Q: What does PBE+D3(BJ) give for S1 Se1 V1 [P3m1, No. 156]?
A: The ρ is 5.152 g/cm3, the nearest-neighbor distance averaged over all atoms is 2.394 angstrom, the cell length a is 3.218 angstrom, the cell length c is 23.29 angstrom and the average distance from the V site to its 6 nearest neighbors is 2.407 angstrom.

Q: What does DFT-PBE give for As2 H4 O8 Sr1 [P1̄, No. 2]?
A: The ρ is 3.304 g/cm3, the nearest-neighbor distance averaged over all atoms is 1.371 angstrom, the cell length a is 5.983 angstrom, the lattice parameter b is 8.111 angstrom, the cell length c is 8.883 angstrom and the average distance from the Sr site to its 8 nearest neighbors is 2.666 angstrom.
In experiments on it, a = 8.707, b = 7.872, c = 5.939 Å (diffraction, on the paper's own axes).

Task: estimate the PBE+D3(BJ) result for gold dioxide [Cmcm, No. 63] ((001) plane strained biaxially by -1.5%).
Answer: ρ 9.474 g/cm3

Task: estimate the DFT-PBEsol result for Hf1 O1 Se1 [F4̄3m, No. 216].
Answer: ρ 8.913 g/cm3, nearest-neighbor distance averaged over all atoms 2.548 angstrom, cell length a 5.885 angstrom and average distance from the Hf site to its 8 nearest neighbors 2.548 angstrom

Task: estimate the DFT-PBE result for In1 Ni2 Sn1 [Fm3̄m, No. 225] ((001) plane strained biaxially by -1%).
Answer: ρ 9.239 g/cm3, nearest-neighbor distance averaged over all atoms 2.736 angstrom, minimum first-shell distance around In 2.736 angstrom, distance from In to its farthest first-shell neighbor 2.736 angstrom and (001) out-of-plane strain 1.401 %

Q: What does DFT-PBEsol give for LiPdAl2 [Fm-3m]?
A: The ρ is 5.026 g/cm3, the nearest-neighbor distance averaged over all atoms is 2.618 angstrom, the cell length a is 6.047 angstrom and the average distance from the Pd site to its 8 nearest neighbors is 2.618 angstrom.
In experiments on it, a = 6.046 Å (diffraction).

Q: What does DFT-PBE give for zinc-blende MgSe [F-43m]?
A: The ρ is 3.185 g/cm3, the nearest-neighbor distance averaged over all atoms is 2.596 angstrom, the cell length a is 5.995 angstrom and the average distance from the Se site to its 4 nearest neighbors is 2.596 angstrom.
When MgSe (cubic) is measured, the density is 4.2 g/cm³.

Task: estimate the DFT-PBE result for Ba1 Ga3 In4 [P4/mmm, No. 123].
Answer: ρ 6.226 g/cm3, nearest-neighbor distance averaged over all atoms 2.915 angstrom, cell length a 5.053 angstrom, cell length c 8.417 angstrom and mean distance between the Ga site and its first-shell neighbors 2.873 angstrom